Within r2SCAN+D3(BJ), InGaAlAs$_3$ in Imm2 (remark: without LO-TO splitting) is found to have a highest Γ-point phonon frequency of 370 cm-1.

Within PBE, Si2CN4 in Aea2 is found to have a cell volume per atom of 13.5 Å³ per atom.

Within PBE, a neutral Al vacancy (V$_{Al}$) in Ga$_2$AlPAs$_2$ in I$\bar{4}$m2 (+2% biaxial epitaxial strain on (001) (ordered-phase indexing), 30-atom simulation cell) is found to have an average outward breathing displacement of the defect's nearest neighbours of -0.205 Å and a largest displacement magnitude among host-lattice atoms of 0.205 Å.

Within LDA, a neutral S vacancy (site 4 of 7) in Nb2W2S7Se in P3m1 (36-atom cell) (remark: doubtful: the average over energy may be far from the value at the Fermi level itself, and can even change the other way) is found to have a DOS within ~0.4 eV of E$_F$ of 0.399 states/eV per atom.

Within PBE+D3(BJ), a neutral Te vacancy (V$_{Te}$) in IrTe$_2$ in P$\bar{3}$m1 (cell size N$_{atoms}$ = 27) is found to have an average outward breathing displacement of the defect's nearest neighbours of 0.054 Å and a largest displacement magnitude among host-lattice atoms of 0.059 Å.

Hf4PtCd in C2/m was studied in PBEsol, where its formation energy equals -0.40 eV per atom.

Within PBE, Al on the Si site (Al$_{Si}$) in willemite-II Si$_3$N$_4$ (x_Al = 8.33%) is found to have an a-axis length of 6.541 Å, a mean dopant-site bond length (CN = 4) of 1.873 Å and a relative change in volume per atom of 1.527 %.

Within PBE, MgZnF4 in Cmmm is found to have an electron band mass of 0.51 mₑ.

Within PBEsol, Ta substituting for W in WGeSi in I4mm (20% Ta) is found to have a DOS within ~0.4 eV of E$_F$ of 0.249 states/eV per atom.

A neutral H interstitial in monoclinic NaOH in P21/m (24-atom cell) was studied in r²SCAN, where its total magnetization of the cell equals 1 Bohr magnetons and its maximum local spin moment equals 0.325 Bohr magnetons.

Within PBE, B20 MnGe is found to have a DOS within ~0.2 eV of E$_F$ of 0.459 states/eV per atom, a spin polarization around the Fermi energy of -17.63 % and a maximum local spin moment of 2.146 Bohr magnetons. In the lab, it shows an ordered moment of 1.83 μB (B20 cubic, for Mn, 10 K, neutron powder diffraction).

Within RPBE, the (10-10) surface of wurtzite BP in P63mc (16.6 Å film) is found to have an electron affinity (EA) of 4.30 eV.

Within PET-OMat-S (machine-learned potential), Cs2ZrPAs in Immm (remark: doubtful: it relaxed to a cell whose proportions differ from the given one's by over 8%) is found to have a cell volume per atom of 37.0 Å³ per atom.

An atomically thin sheet of orthorhombic GeS in Pnma (thickness of 4 layers) was studied in PBE, where its electron affinity (EA) equals 3.41 eV. In the lab, GeS (Pnma) shows an electron affinity of 4.11 eV (photoemission ionisation energy minus band gap).

Within SCAN, CdZn$_2$In$_2$O$_6$ in R3m is found to have a computed widest gap in the density of states around E$_F$ of 0.668 eV and a computed energy gap between occupied and unoccupied states of 0.668 eV.

HfWC$_2$ in P$\bar{6}$m2 was studied in LDA, where its a-axis length equals 3.002 Å, its unit cell dimension c equals 5.709 Å, its ρ equals 14.40 g cm⁻³, its average nearest-neighbour interatomic distance equals 2.213 Å and its mean interatomic distance between carbon and its 6 nearest neighbouring atoms equals 2.247 Å.